Simulation summary

## α-quartz silicon(IV) oxide(0001) surface (P3₂21), 12.7 Å slab
r2SCAN results
EA: 4.19 eV
observed: SiO2 (phase not stated): electron affinity = 0.9 eV

## ordered CdSe₀.₅Te₀.₅ (P4̄m2), As atom occupying a Se lattice site (As_Se), 1 out of 8
PBE results
remark: doubtful
total magnetic moment per cell: 0.304 Bohr magnetons
maximum site-projected spin moment: 0.043 Bohr magnetons

## ordered In₀.₂₅Ga₀.₇₅P (R3m), +3% biaxial strain in the (0001) plane ({111} of the parent cubic lattice)
PBEsol results
lattice parameter a: 4.036 Å
cell parameter along the c axis: 38.00 Å

## TaSnTe₄ (P2/m)
PBE+D3(BJ) results
formation energy from the elements: -0.21 eV/atom

## SnGe2 (C2/m), (100) surface, 6.3 Å film, hydrogen-capped
PBEsol results
E_surf with the bulk solid and H₂ molecules as reference states: 0.441 J m-2

## NbWSe₄ (P6̄m2)
PBEsol results
electronic DOS in a window of about ±0.4 eV centered on the Fermi energy: 0.411 states/eV per atom

## Li3YBi2 (P-3m1), neutral Y vacancy, 36-atom cell
PBE results
average outward relaxation of the first-neighbor shell around the defect: -0.090 Å
max. displacement of host atoms: 0.266 Å

## marcasite-type RuP2 (Pnnm)
PBE results
atomic volume: 14.9 Å³/atom
observed: volume = 14.42 Å³/atom (diffraction)

## rutile-type calcium dibromide(001) surface (P4₂/mnm), 11.0 Å slab
HSE06 results
EA: 1.84 eV

## CsCl-type caesium iodide(110) surface, 9.6 Å slab
RPBE+D3(BJ) results
EA: 1.31 eV
observed: CsI (Pm-3m): electron affinity = 0.1 eV

## 3R-moly disulfide, nanosheet, 1-layer slab
non-SCC DFTB+LJ (tight binding) results
CBM effective mass: 0.61 mₑ

## In₂Sc₄AlN₇ (Imm2)
SCAN results
remark: doubtful: it includes the strain energy of another functional's geometry
formation energy from the elements: -1.37 eV/atom

## HInO2 (Pmn21), (100) surface, 11.7 Å film
PBE results
slab thickness between the outermost nuclei: 10.38 Å
shortest interatomic distance d_min: 1.019 Å

## ε-gallium monotelluride
HSE06 results
calculated smallest direct gap: 1.074 eV
observed: GaTe (P63/mmc): smallest direct gap = 1.45 eV (film, optical transmission)

## Ta3HfNbC5 (Cm)
LAK results
remark: doubtful: it includes the strain energy of another functional's geometry
formation energy referenced to the Cm phases of Ta₃Nb₂C₅ and Ta₃Hf₂C₅: -4.933 meV atom⁻¹

## ordered Sn₀.₅Ge₀.₅Se₂ (C2/m), nanosheet, 1-layer slab
optB86b-vdW results
remark: doubtful: it includes the strain energy of another functional's geometry
formation energy from the elements: -0.15 eV/atom